YTiSi [#129] / DFT (PBEsol) / density of states within about 0.2 eV of the Fermi energy 1.096 states/eV per atom / intraband plasma frequency ωp (isotropic average) 2.549 eV / unscreened plasma energy in the basal plane 2.815 eV / ωp ∥ c 1.910 eV / mean ρ0 × λ over crystal directions 17.76 10⁻¹⁶ Ω m² / in-plane ρ0 × λ (⊥ c) 14.78 10⁻¹⁶ Ω m²
Ta2PdAu3 [#99] / AM05 / density of states within about 0.2 eV of the Fermi energy 0.623 states/eV per atom
SrAg4In [#216] / r2SCAN meta-GGA / density of states within about 0.2 eV of the Fermi energy 0.417 states/eV per atom / intraband plasma frequency ωp (isotropic average) 5.091 eV / mean ρ0 × λ over crystal directions 13.57 10⁻¹⁶ Ω m²
HfLuB4 [#47] / DFT (PBEsol) / density of states within about 0.2 eV of the Fermi energy 0.190 states/eV per atom / arithmetic mean of the Voigt and Reuss shear moduli 222.8 GPa / modulus of elasticity (Hill average) 502.7 GPa / Poisson's ratio (Hill) 0.128 / polycrystalline longitudinal sound velocity 6.986 km/s / transverse sound velocity vt of the polycrystalline aggregate 4.563 km/s
WZn2Ag [P4/mmm] / AM05 / density of states within about 0.2 eV of the Fermi energy 0.294 states/eV per atom
In4N2PAs [Pm] / MS-PBEl / density of states within about 0.2 eV of the Fermi energy 0.140 states/eV per atom
MgGa2 [P6/mmm] / vdW-DF3-opt2 / density of states within about 0.2 eV of the Fermi energy 0.320 states/eV per atom / Fermi-surface average of vF 12.67 10⁵ m/s
SrMgPt2Al [#119] / HSE06 hybrid DFT / density of states within about 0.2 eV of the Fermi energy 0.342 states/eV per atom
La2AuO2 [#139], using the Y2AuO2 cell parameters / HSE06 hybrid DFT / density of states within about 0.2 eV of the Fermi energy 0.246 states/eV per atom
InAu2Sb [#6], [010] axis strained by +1.5%, remaining dimensions unchanged / HSE06 hybrid DFT (remark: doubtful: it relaxed to a cell whose proportions differ from the given one's by over 8%) / density of states within about 0.2 eV of the Fermi energy 0.336 states/eV per atom / Fermi-surface average of vF 10.05 10⁵ m/s / ΔE vs. the undeformed cell 1.487 meV/atom / σ_uniaxial (tensile > 0) 1.427 GPa
In4GaPSb4 [#160] / DFT (PBEsol) / density of states within about 0.2 eV of the Fermi energy 0.044 states/eV per atom / arithmetic mean of the Voigt and Reuss shear moduli 23.00 GPa / modulus of elasticity (Hill average) 59.38 GPa / C11 80.75 GPa / C12 31.81 GPa / C13 27.61 GPa
WPd2 [#71] / DFT-LDA / density of states within about 0.2 eV of the Fermi energy 0.564 states/eV per atom / Fermi-surface average of vF 5.017 10⁵ m/s / arithmetic mean of the Voigt and Reuss shear moduli 128.7 GPa / modulus of elasticity (Hill average) 336.4 GPa / Poisson's ratio (Hill) 0.307 / polycrystalline longitudinal sound velocity 5.478 km/s
Co2NiAl [#123], ε_[110] = -3%, uniaxial / r2SCAN+rVV10 / density of states within about 0.2 eV of the Fermi energy 0.659 states/eV per atom / Fermi-surface average of vF 2.600 10⁵ m/s / spin polarization near the Fermi level -62.79 % / largest atomic spin magnetic moment 1.660 Bohr magnetons
ThCr2Si2-type LaCo2P2, under 2 GPa / HSE06 hybrid DFT / density of states within about 0.2 eV of the Fermi energy 0.430 states/eV per atom / spin polarization near the Fermi level 10.53 % / largest atomic spin magnetic moment 0.904 Bohr magnetons; vs observed: LaCo2P2 (I4/mmm) at ambient pressure: ordered moment 0.46 μB (single crystal, for Co, 2 K, spontaneous magnetisation per Co)
MgAgCu2 [#123], using the MgRhCu2 cell parameters / WC / density of states within about 0.2 eV of the Fermi energy 0.293 states/eV per atom / Fermi-surface average of vF 10.03 10⁵ m/s
Hf2ZnN [#63] / r2SCAN meta-GGA / density of states within about 0.2 eV of the Fermi energy 0.369 states/eV per atom
Cu2ZnSnSe3Te [#8], +2.4% (001) biaxial strain / DFT-LDA / density of states within about 0.2 eV of the Fermi energy 0.106 states/eV per atom
HfPd2Sn [#225], using the LiPd2Sn cell parameters / r2SCAN meta-GGA / density of states within about 0.2 eV of the Fermi energy 0.346 states/eV per atom / Fermi-surface average of vF 5.673 10⁵ m/s
ScZr2MgN [#123], +2.4% (001) biaxial strain / MGGAC / density of states within about 0.2 eV of the Fermi energy 0.475 states/eV per atom
Sr2Ir2GaGe [#99] / WC / density of states within about 0.2 eV of the Fermi energy 0.519 states/eV per atom
Ni2Si3 [#194], using the Pt2Si3 cell parameters / AM05 / density of states within about 0.2 eV of the Fermi energy 0.351 states/eV per atom
Zr2Ag2GaAl [#187] / DFT-LDA / density of states within about 0.2 eV of the Fermi energy 0.835 states/eV per atom
TaMo5Pt2 [#115] / optB88-vdW / density of states within about 0.2 eV of the Fermi energy 1.074 states/eV per atom
NiPdZn2As2 [#115] / HSE12s / density of states within about 0.2 eV of the Fermi energy 0.219 states/eV per atom / arithmetic mean of the Voigt and Reuss shear moduli 27.58 GPa / modulus of elasticity (Hill average) 76.65 GPa / C11 153.7 GPa / C12 84.97 GPa / C13 102.2 GPa